Simulation summary

We ran DFT-PBEsol on CoNiSi4 (R-3m) and found that its near-Fermi-level density of states (DOS, window half-width ≈ 0.4 eV) is 0.187 states/eV per atom.
We ran PBE+D4 on Sb6Te5Se (P3m1) and found that its heat of formation is -0.13 eV atom⁻¹.
When w-AlN is calculated with DFT-r2SCAN (remark: doubtful: it includes the strain energy of another functional's geometry), the heat of formation is -1.69 eV atom⁻¹. In experiments on it, the formation enthalpy is -302 kJ/mol, or -1.565 eV/atom.
We ran HSE06@PBE on the (11-20) facet of InGa3P4 (P3m1) (9.9-Å-thick slab) and found that its theoretical smallest direct gap is 2.296 eV.
We ran DFT-r2SCAN on the (11-20) facet of In5P2As3 (R3m) (8.6-Å-thick slab) (remark: doubtful: it includes the strain energy of another functional's geometry) and found that its specific surface energy is 0.60 J/m^2.
When SrInCdSb2 (P3m1) is calculated with PBEsol+D3(BJ), the near-Fermi-level density of states (DOS, window half-width ≈ 0.4 eV) is 0.283 states/eV per atom.
We ran PET-OMat-S (machine-learned potential) on Ni3Cd2Sn2 (C2/m) and found that its heat of formation is -0.10 eV atom⁻¹.
We ran DFT (LDA) on the (1 1 0) facet of B2 CoAl (5.9-Å-thick slab) and found that its WF is 5.08 eV.